Computed values

We ran r²SCAN+rVV10 on Tl2BrCl in Fm-3m and found that its magnetic moment per atom is 0.0 Bohr magnetons per atom.
We ran DFT (r2SCAN) on Cd2PdRh in Fm-3m, #225 and found that its bulk elastic modulus is 142 GPa.
We ran r²SCAN+rVV10 on demicheleite-(Br) (bismuth thiobromide) in Pnma, #62 and found that its magnetic moment per atom is 0.0 Bohr magnetons per atom.
We ran DFT (r2SCAN) on AuCu3-type Pt3Y and found that its cell volume per atom is 17 Å^3/atom. As measured, Pt3Y (Pm-3m) has a volume of 16.84 Å³/atom (diffraction).
We ran the Bethe-Salpeter equation (on r²SCAN's bands) on potassium lithium molybdate in P213, #198 and found that its S_1 exciton binding energy (BSE) is 3.258 eV, its energy offset ΔE of the lowest optically bright exciton from the lowest singlet state is 319 meV, its E(first non-dark singlet) − E(S_1) is 319 meV, its total oscillator strength f_tot of the first bright exciton is 0.23 per nm³, its polarization-maximized oscillator strength of the lowest bright excitonic transition is 0.2 per nm³ and its exciton singlet–triplet splitting is 477.5 meV.
We ran r²SCAN+rVV10 on GeAsSe in Pnna, #52 and found that its calculated E_g is 1.8 eV.
We ran DFT (r2SCAN) on Pt4BiTe3 in Imm2, #44 and found that its bulk elastic modulus is 120 GPa.
We ran DD-r²SCANH with spin-orbit coupling on Th2Lu2O7 in Fd-3m, #227 and found that its calculated E_g is 4.7 eV.
We ran G0W0 from r²SCAN on lutetium orthotantalate in I41/a, #88 (start: r²SCAN) and found that its lowest direct E_g^QP (G0W0 from r2SCAN) is 6.68 eV and its difference between the direct and fundamental band gaps (G0W0 from r2SCAN) is 0.10 eV.
We ran PBEsol+DMFT at 600 K on ScNiLa2O6 in P21/c, #14 (double counting: following, kelvin: 600) and found that its magnetic-ion contribution to the states at the poorer edge of that gap is 45 %.
We ran r²SCAN+rVV10 on AgCs2Cl3 in P63/mmc, #194 and found that its formation energy from the elements is -1.7 eV per atom.
When MoDyB3 in P21/m, #11 is calculated with DFT (PBE) (remark: 4f levels left out), the calculated E_g is 0.0 eV.
We ran DFT (PBE) on Fe3Cr3GeAs2 in P-62m, #189 and found that its D_calc is 7.74 g/cm3, its energy above the convex hull of competing phases is 57 meV per atom, its crystal binding energy relative to isolated atoms is 4.18 eV per atom and its electronic DOS g(E_F) is 0.62 per eV per atom.
When Ca2PI in R-3m, #166 is calculated with hybrid DFT (HSE06), the calculated E_g is 2.5 eV.
We ran DFT (r2SCAN) on Sn2CdBa3 in P-3m1, #164 and found that its cell volume per atom is 38 Å^3/atom.
We ran DFT (r2SCAN) on ordered Hf0.5Zr0.5N in P63/mmc, #194 (NM calculation) and found that its cell volume per atom is 12 Å^3/atom.